DFT results

Compound & Symmetry & Method & Mean atomic volume [Å³/atom] & measured \\
\hline
SbBSeS3 & P212121 & r2SCAN+rVV10 & 24.0 & - \\
Zn2Ru2O5 & Pmn21 & r²SCAN & 11.3 & - \\
Sc6SbO12 & R-3 & r²SCAN & 11.4 & - \\
LiMgGaAlPbBi & P-1 & r²SCAN & 24.6 & - \\
MgBe$_6$C$_2$N$_2$ & R$\bar{3}$m, no. 166 & r²SCAN & 7.1 & - \\
TbTiVN$_4$ & Cmc2$_1$, no. 36 & r²SCAN & 10.7 & - \\
YNiNbO$_5$ & Imm2, no. 44 & r2SCAN+U & 14.7 & - \\
AlPO$_4$ & P4$_2$/mnm, no. 136 & r²SCAN & 18.1 & AlPO4 (P3121): volume 12.86 Å³/atom (diffraction) \\
FeCo$_3$ & P$\bar{6}$m2, no. 187 & r²SCAN & 11.0 & - \\
MgTe & I41md & r2SCAN+rVV10 & 43.5 & MgTe (P63mc): volume 32.42 Å³/atom (diffraction) \\
Cu$_4$CrSe$_5$ & P$\bar{3}$m1, no. 164 & r2SCAN+rVV10 & 19.3 & - \\
K4MgTi4Te9 & P3m1 & r²SCAN & 31.4 & - \\
MgHfZn$_2$ & I4/mmm, no. 139 & PBEsol & 17.0 & - \\
Nb$_2$VS$_4$ & Pnnm, no. 58 & r²SCAN & 17.3 & - \\
Cd$_4$AlPTe$_4$ & P2$_1$, no. 4 & r2SCAN+rVV10 & 31.3 & - \\
Ag$_2$VO(SO$_4$)$_2$ & Cc, no. 9 & r2SCAN+U+rVV10 & 12.6 & - \\